{"compound": "monoclinic Ba₂CuO₆Te", "space_group": "C2/m, No. 12", "method": "DFT (PBEsol)", "highest Γ-point phonon frequency including LO-TO splitting [cm^-1]": 656}
{"compound": "hexagonal Mn₂Mo₃O₈", "space_group": "P6₃mc, No. 186", "system": "after r2SCAN+U structural relaxation", "method": "PBE0", "theoretical energy band gap [eV]": 3.38}
{"compound": "half-Heusler ErPdSb", "method": "HSEsol", "remark": "4f levels left out", "theoretical energy band gap [eV]": 0.43, "experiment": "band gap = 0.28 eV (polycrystal, Arrhenius slope of high-temperature resistivity)"}
{"compound": "orthorhombic Br₃CsPb", "space_group": "Pnma, No. 62", "method": "DFT (r2SCAN)", "modulus of elasticity in shear (isotropic) [GPa]": 7.04, "polycrystalline elastic modulus E [GPa]": 18.8, "isotropic Poisson ratio ν": 0.335, "elastic tensor component C11 [GPa]": 29.2, "elastic tensor component C12 [GPa]": 12.0, "elastic tensor component C13 [GPa]": 17.8, "experiment": "Young's modulus = 15.8 GPa"}
{"compound": "witherite (BaCO₃)", "space_group": "Pnma, No. 62", "method": "r2SCAN0", "cell volume per atom [Å3/atom]": 15.1, "experiment": "volume = 15.19 Å³/atom (diffraction)"}
{"compound": "B3 AlP", "method": "r2SCAN0", "elastic tensor component C33 [GPa]": 144, "elastic tensor component C44 [GPa]": 69.4, "elastic tensor component C66 [GPa]": 69.4}
{"compound": "orthorhombic Ag₂BaS₄Sn", "space_group": "I222, No. 23", "method": "BLYP", "theoretical energy band gap [eV]": 0.59, "experiment": "band gap = 1.88 eV (orthorhombic, single crystal)"}
{"compound": "monoclinic BaS₂Sn", "space_group": "P2₁/c, No. 14", "system": "based on the r²SCAN-rVV10 crystal structure", "method": "PBEsol-1/2", "theoretical minimum direct band gap [eV]": 2.70, "experiment": "band gap = 2.4 eV (monoclinic)"}
{"compound": "monoclinic GaSe₂Tl", "system": "based on the r²SCAN-rVV10 crystal structure", "method": "HISS", "theoretical energy band gap [eV]": 1.98, "experiment": "band gap = 1.93 eV"}
{"compound": "defect chalcopyrite HgIn₂Te₄", "space_group": "I4̄, No. 82", "system": "based on the r²SCAN-rVV10 crystal structure", "method": "CAM-B3LYP", "theoretical minimum direct band gap [eV]": 3.51, "experiment": "band gap = 0.86 eV"}
{"compound": "rhombohedral Al₂Li₃", "space_group": "R3̄m, No. 166", "method": "optB86b-vdW", "ΔH_f [eV/atom]": -0.20}
{"compound": "tetragonal scheelite BiVO4", "space_group": "I41/a", "method": "DFT (PBEsol)", "cell volume per atom [Å3/atom]": 12.6, "experiment": "BiVO4 (Pbcn): volume = 13.51 Å³/atom (diffraction)"}
{"compound": "orthorhombic La₂S₃", "space_group": "Pnma, No. 62", "method": "r2SCAN+D3", "lattice parameter a [Å]": 7.580, "b-axis length [Å]": 4.146, "c [Å]": 15.828, "experiment": "a = 7.66, b = 4.22, c = 15.95 Å (diffraction, on the paper's own axes)"}
{"compound": "tetragonal CeK₂O₈P₂", "space_group": "I4₁/amd, No. 141", "method": "hybrid DFT (HSE06)", "cell volume per atom [Å3/atom]": 15.9, "experiment": "volume = 15.86 Å³/atom (diffraction)"}
{"compound": "B6O", "space_group": "R-3m", "method": "DFT (PBEsol)", "bulk modulus [GPa]": 233, "experiment": "bulk modulus = 181 GPa"}
{"compound": "Hf2InC MAX phase", "space_group": "P63/mmc", "method": "HSEsol", "lattice parameter a [Å]": 3.292, "c [Å]": 14.693, "experiment": "a = 3.309, c = 14.723 Å (powder)"}